Simulation summary

According to HISS, TaNiTi$_2$ (P4/mmm) has an elastic constant C13 of 142.5 GPa, an elastic constant C33 of 248.7 GPa, an elastic constant C44 of 97.68 GPa, a Poisson's ratio (Hill average) of 0.309, a longitudinal speed of sound in a polycrystal of 5.578 km/s and a transverse speed of sound in a polycrystal of 2.930 km/s.
At the DFT-PBEsol level, Mg$_2$Cu$_2$SnSb (P-4m2) shows a longitudinal speed of sound in a polycrystal of 4.708 km/s, a transverse speed of sound in a polycrystal of 2.691 km/s and an elastic Debye temperature of 331.3 K.
At the PET-OMAD-S (machine-learned potential) level, Sr$_2$AlNbO$_6$ (strontium aluminum niobate) (I4/m) (remark: without LO-TO splitting) shows a top optical phonon of 830 cm-1.
At the PBEsol+D3 level, RbKCaSnO$_4$ (P2/m) shows a volume of 15.0 Å³/atom.
At the r²SCAN+D4 level, BaMg$_2$As$_2$O$_8$ (R-3) (remark: without LO-TO splitting) shows a top optical phonon of 913 cm-1.
At the TPSS level, Pd$_2$In (Fd-3m) shows an energy of formation of -0.21 eV/atom. In experiments on Pd2In (Pnma), the formation enthalpy is -181.2 kJ/mol (powder, 320 K, liquid-tin solution calorimetry).
According to PBEsol+SOC, Ce$_3$GaN (Pm-3m) has a density of states within about 0.2 eV of the Fermi level of 2.150 states/eV per atom, a largest spin moment on one atom of 0.466 μB and a largest orbital moment on one atom, in size of 0.238 μB.
At the DFT-r2SCAN level, Rh$_2$ZnGa (P4/mmm) shows a density of 10.60 g/cm³, a mean distance to the nearest neighbour of 2.580 Å, a lattice constant a of 2.988 Å, a lattice constant c of 5.984 Å and a mean distance from the Ga site to its 8 nearest neighbours of 2.571 Å.
According to PET-OMAD-S (machine-learned potential), Pt$_5$Tl (Cmmm) has an energy of formation of 0.01 eV/atom.
At the DFT-PBEsol level, ScAl$_2$N$_3$ (Immm) (remark: without LO-TO splitting) shows a top optical phonon of 667 cm-1.
At the DFT-HSE06 level, ordered Cs$_{1.5}$Li$_{1.5}$P (R-3m) shows a calculated band gap of 1.95 eV.
According to HSE12s, In$_5$Ga (C2/m) has a volume of 25.4 Å³/atom.
At the SevenNet-l3i5 (machine-learned potential) level, TaW$_2$MoCo$_2$ (Fmm2) shows a volume of 14.5 Å³/atom.
At the r²SCAN+rVV10 level, Ba2AgCuP2 (P-6m2) shows an energy of formation of -0.87 eV/atom.
At the DFT-PBEsol level, AgCuCdSnSeS$_3$ (P1) (+3% biaxial strain parallel to (010)) shows a lowest optical phonon at the zone centre (negative if imaginary) of 46.90 cm⁻¹.
At the DFT-PBEsol level, MgZrN2 (R-3m) (at 10 GPa) shows a long-wavelength refractive index (mean over directions) of 2.995.